Computed values

LDA gives ordered In0.5Ga0.25Al0.25As (space group P-4m2) (fixed In2GaAlSb4 cell) a computed E_gap of 0.00 eV.
HSE03 gives rock-salt strontium monosulfide (space group Fm-3m) (+2% uniaxial deformation along [001]) a computed E_gap of 3.25 eV. Experiment gives unstrained SrS (rock salt, Fm-3m) a band gap of 4.3 eV (indirect).
PBEsol gives BaPbH6 (space group R-3m) (at 12 GPa) a computed E_gap of 0.00 eV.
GFN1-xTB (tight binding) gives Si5C3Ge2 (space group R3m) (at 10 GPa) a computed E_gap of 0.00 eV.
HSE06@PBE predicts that In2Ga6Se5S3 (space group P3m1) (-2.25% biaxial strain in the (0001) plane) has a computed E_gap of 1.87 eV.
r2SCAN gives MgCd2ZnS4 (space group R3m) a computed E_gap of 2.07 eV.
PBEsol predicts that Re2O4Cl5 (space group P1) (biaxially strained by +1.5% in the (001) plane, cell otherwise fixed) has a computed E_gap of 0.59 eV.
revTPSS predicts that a two-dimensional structure of ordered Sn0.5Ge0.5Se has a computed E_gap of 0.91 eV.
PBE gives SnGe3 (space group P63mc) (+1% biaxial strain in the (0001) plane) a computed E_gap of 0.00 eV.
GLLB-SC predicts that a two-dimensional structure of Sn3S4Se2 has a computed E_gap of 1.98 eV.
revTPSS gives LaPd2Ge2 (space group I4/mmm) (-3% uniaxial deformation along [001]) a computed E_gap of 0.00 eV. In the lab, unstrained LaPd2Ge2 (I4/mmm) shows a band gap of 0 eV (a metal, no gap).
r2SCAN predicts that Ta6CN2 (space group C2/m) (biaxially strained by -2.4% in the (001) plane) has a computed E_gap of 0.00 eV.
PBEsol gives Sr2MnFeO6 (space group P4/mmm) (+1.5% shear strain between [110] and [001]) a computed E_gap of 0.00 eV.
HSE06@PBE gives SrZrO3 (strontium zirconium trioxide) (space group Pnma) a computed E_gap of 5.61 eV.
HSE06 predicts that NaLaZr2O6 (space group P4/mmm) has a computed E_gap of 4.66 eV.
HSE06@PBE predicts that ordered In0.125Ga0.875Se (space group P3m1) has a computed E_gap of 1.33 eV.
MS2 predicts that VP2 (vanadium diphosphide) (space group C2/m) has a computed E_gap of 0.00 eV.
PBE predicts that IrPtSi2 (space group P21/m) (biaxially strained by +1.5% in the (001) plane) has a computed E_gap of 0.00 eV.
PBE+rVV10L predicts that Ga2Pb (space group Fd-3m) (fixed Au2Pb cell) has a computed E_gap of 0.00 eV.
HSE06@PBE gives ordered MgS0.5Se0.5 (space group P3m1) a computed E_gap of 3.67 eV.
rev-vdW-DF2 predicts that CdPTe3 (space group R-3) has a computed E_gap of 0.35 eV.
PBE0 gives ordered AlAs0.25Sb0.75 (space group R3m) (biaxially strained by +1% in the (0001) plane) a computed E_gap of 1.71 eV.
HSE06@PBE predicts that TeSe5 (space group C2) (+1.2% biaxial strain in the (001) plane) has a computed E_gap of 0.76 eV.
PBE predicts that ordered Cd0.25Zn0.75S0.5Se0.5 (space group P3m1) has a computed E_gap of 0.70 eV.